First-principles data

| formula | symmetry | case | measured | theory | result |
|---|---|---|---|---|---|
| Ca₄As₂BrI | No. 166 | shear strain of +3% between the [11-20] and [1-100] directions | - | HLE17 | calculated energy band gap 2.00 eV |
| GeS$_2$ | Pnnm, No. 58 | - | GeS2 (I-42d): volume 22.88 Å³/atom (diffraction) | DFT-LDA | mean atomic volume 19.9 A^3/atom |